With DFT (PBE), we obtain for Fe3CoB4 (Pm) (-2% uniaxial strain along [001]) a lattice parameter along the a axis of 3.987 Å, a cell length b of 2.997 Å, a cell parameter along the c axis of 5.262 Å, a ρ_calc of 7.124 g/cc, an average nearest-neighbor distance of 1.962 Å and a shortest B–neighbor distance in the first coordination shell of 1.809 Å.

Calculations on PdCo6 (C2/m) ((001) biaxial strain, ε = +1.2%) with DFT (PBEsol) yield a lattice parameter along the a axis of 8.005 Å, a cell length b of 3.576 Å, a cell parameter along the c axis of 5.516 Å, a ρ_calc of 9.760 g/cc, an average nearest-neighbor distance of 2.412 Å and a shortest Pd–neighbor distance in the first coordination shell of 2.531 Å.

Calculations on NbSeTe (P3m1) ((0001) biaxial strain, ε = +2.25%) with PBE+D3(BJ) yield a lattice parameter along the a axis of 3.592 Å, a cell parameter along the c axis of 25.20 Å, a ρ_calc of 7.064 g/cc, an average nearest-neighbor distance of 2.685 Å, a shortest Nb–neighbor distance in the first coordination shell of 2.603 Å and a distance from Nb to its farthest first-shell neighbor of 2.806 Å.

In the lab, unstrained SnCaO3 (R-3) shows a = 5.487, c = 15.287 Å (diffraction). In the lab, unstrained SnCaO3 (perovskite type, Pnma) shows a density of 5.572 g/cm³ (X-ray cell volume). Calculations on SnCaO3 (R-3) (-0.5% uniaxial strain parallel to [0001]) with DFT (PBEsol) yield a lattice parameter along the a axis of 5.518 Å, a cell parameter along the c axis of 15.18 Å, a ρ_calc of 5.149 g/cc, an average nearest-neighbor distance of 2.107 Å, a shortest O–neighbor distance in the first coordination shell of 2.063 Å and a distance from O to its farthest first-shell neighbor of 2.440 Å.

With DFT (PBEsol), we obtain for Ni2Co2GeSi3 (Pm) (+1% uniaxial strain parallel to [001]) a lattice parameter along the a axis of 5.223 Å, a cell length b of 3.131 Å, a cell parameter along the c axis of 5.845 Å, a ρ_calc of 6.812 g/cc, an average nearest-neighbor distance of 2.273 Å and a shortest Si–neighbor distance in the first coordination shell of 2.240 Å.

Experimentally, InTe (NaCl type, Fm-3m) has a = 6.16 Å (made at high pressure and temperature). Experimentally, InTe (tetragonal, I4/mcm) at ambient pressure has a density of 6.29 g/cm³. Calculations on InTe (Fm-3m) (at 3 GPa) with DFT (PBE) yield a lattice parameter along the a axis of 6.154 Å, a ρ_calc of 6.910 g/cc, an average nearest-neighbor distance of 3.077 Å, a shortest In–neighbor distance in the first coordination shell of 3.077 Å, a distance from In to its farthest first-shell neighbor of 3.077 Å and a ΔV/V of -6.229 %.

Calculations on Zr3HfO8 (P-4m2) (-1% biaxial strain in the (001) plane) with DFT (PBEsol) yield a lattice parameter along the a axis of 3.542 Å, a cell parameter along the c axis of 10.38 Å, a ρ_calc of 7.399 g/cc, an average nearest-neighbor distance of 2.062 Å, a shortest Zr–neighbor distance in the first coordination shell of 2.065 Å and a distance from Zr to its farthest first-shell neighbor of 2.066 Å.

With DFT-LDA, we obtain for Co4GeSi3 (R3) a lattice parameter along the a axis of 6.216 Å, a cell parameter along the c axis of 7.660 Å, a ρ_calc of 7.631 g/cc and an average nearest-neighbor distance of 2.298 Å.

With PBE+D3(BJ), we obtain for GaInSeTe (P-3m1) a lattice parameter along the a axis of 4.045 Å, a cell parameter along the c axis of 16.69 Å, a ρ_calc of 5.494 g/cc, an average nearest-neighbor distance of 2.638 Å, a shortest In–neighbor distance in the first coordination shell of 2.622 Å and a distance from In to its farthest first-shell neighbor of 2.803 Å.

With DFT (PBEsol), we obtain for Mo2W2Ge3Si5 (Pm) a lattice parameter along the a axis of 4.592 Å, a cell length b of 4.584 Å, a cell parameter along the c axis of 7.944 Å, a ρ_calc of 9.114 g/cc, an average nearest-neighbor distance of 2.601 Å and a conventional unit-cell parameter β of 90.15 degrees.

With DFT (PBEsol), we obtain for FeCuCl4 (Cmmm) a lattice parameter along the a axis of 7.921 Å, a cell length b of 8.814 Å, a cell parameter along the c axis of 3.463 Å, a ρ_calc of 3.587 g/cc and an average nearest-neighbor distance of 2.355 Å.

Experiment gives CuBr2 (monoclinic layered, quasi-1D chains, C2/m) a = 7.2, b = 3.5, c = 7 Å (298 K, powder XRD, on the paper's own axes). Experiment gives unstrained CuBr2 (C2/m) a density of 4.71 g/cm³ (293 K). With r2SCAN+D3(BJ), we obtain for CuBr2 (C2/m) ((001) biaxial strain, ε = +0.8%) a lattice parameter along the a axis of 7.234 Å, a cell length b of 3.487 Å, a cell parameter along the c axis of 6.788 Å, a ρ_calc of 4.976 g/cc, an average nearest-neighbor distance of 2.413 Å and a shortest Br–neighbor distance in the first coordination shell of 2.413 Å.